Simulation summary

titanium(II) oxide [P6_3/mmc] by GFN1-xTB (tight binding) → V/N 10.0 Å^3/atom [measured: TiO (Fm-3m): volume = 9.89 Å³/atom (diffraction)]
hafnium dioxide [P-3m1], +1.8% [11-20]/[0001] shear strain by PBEsol → computed electronic band gap 4.59 eV [measured: unstrained HfO2 (amorphous): band gap = 5.7 eV (electron energy loss spectroscopy)]
Ti2PtPdSi2 [Pmn2_1], +1.2% uniaxial deformation along [001] by PBE → total energy per atom referenced to zero strain 1.644 meV per atom, stress along the uniaxial loading direction (positive for tension) 2.985 GPa
ordered Sn0.5Ge0.5Se, two-dimensional (2D) nanosheet, uniaxial Δa/a_0 = +2% at fixed transverse dimensions, with a the shortest lattice vector by PBE (remark: doubtful: the k-points may have missed a band edge, or a crossing of bands) → computed electronic band gap 1.29 eV
cubic PbTiO3 [Pm-3m] by PBE+U (remark: doubtful) → electron band mass 0.74 m_0
ordered ScInSe0.5S1.5Te, two-dimensional (2D) nanosheet by PBEsol (remark: doubtful) → electron affinity 5.24 eV
RuIrNi [P3m1] by PBEsol (remark: doubtful) → total magnetic moment per atom 0.00 μB per atom
moganite (silicon dioxide) by PBEsol → unit cell dimension a 13.90 Å, b-axis length 4.929 Å, c-axis lattice parameter 8.795 Å, density ρ 2.552 g/cc, nearest-neighbor distance averaged over all atoms 1.620 Å, cell angle beta (conventional cell) 128.9 ° [measured: SiO2 (α-tridymite): density = 2.27 g/cm³ (298 K)]
Ba3SnO4, two-dimensional (2D) nanosheet, uniaxial ε = +2% along the shortest lattice translation by PBEsol → total energy per atom referenced to zero strain 1.213 meV per atom, uniaxial stress (tension positive) 0.524 N/m
Sr2SbF [P4/mmm] by PBEsol (remark: doubtful: the gap is so narrow that the bands may be crossed or inverted) → computed electronic band gap 0.03 eV
tantalum dioxide chloride [P4/mmm] by HSE06@PBE → computed minimum direct energy gap 3.946 eV
ordered CaHf0.5Zr0.5O3 [P4/mmm] by PBEsol (remark: doubtful) → hole effective mass (harmonic mean over directions) 1.261 m_0
Nb2VW3 [Cmmm] by SevenNet-0 (machine-learned potential) → ΔH_f -0.16 eV/atom
TiTa5Al2C4 [P3m1] by PET-MAD-S 1.6 (machine-learned potential) → ΔH_f -0.72 eV/atom
SnTiSSe3 [P3m1] by PBE+D3(BJ) → density ρ 5.309 g/cc, nearest-neighbor distance averaged over all atoms 2.592 Å, unit cell dimension a 3.655 Å, c-axis lattice parameter 11.78 Å, ⟨d_NN⟩ (Ti site, 6-fold coordination) 2.530 Å
ordered Hf0.5Ti0.5O2 [P-3m1] by PBE → computed minimum direct energy gap 3.527 eV
Mo3Al5 [P4/mmm] by revTPSS → V/N 15.0 Å^3/atom
La2Co3 [Cmce], -1% biaxial strain in the (001) plane by PBE → distance from Co to its farthest first-shell neighbor 2.467 Å, lattice strain Δd/d_0 of the (001) planes 1.643 %
ordered AgTa0.5Nb0.5O3 [R3] by LDA (remark: doubtful: it includes the strain energy of another functional's geometry) → ΔH_f -2.17 eV/atom
HfTaTi2O8 [Pmmm], +1% (001) biaxial strain by r2SCAN (remark: doubtful: the run may have ended in a false, metastable or unconverged electronic or spin state) → total magnetic moment per atom 0.06 μB per atom
LiRu3Si2 [P6/mmm] by SCAN → computed electronic band gap 0.00 eV
HfZrS4 [P-3m1], +1.6% biaxial strain in the (0001) plane by PBE+D3(BJ) → computed electronic band gap 0.79 eV
Cu2NF [P-4m2], at 5 GPa by PBEsol → V/N 11.0 Å^3/atom
Ru [Fm-3m] by PET-MAD-S 1.6 (machine-learned potential) → K_0 255 GPa [measured: Ru (hcp, P63/mmc): bulk modulus = 320.8 GPa]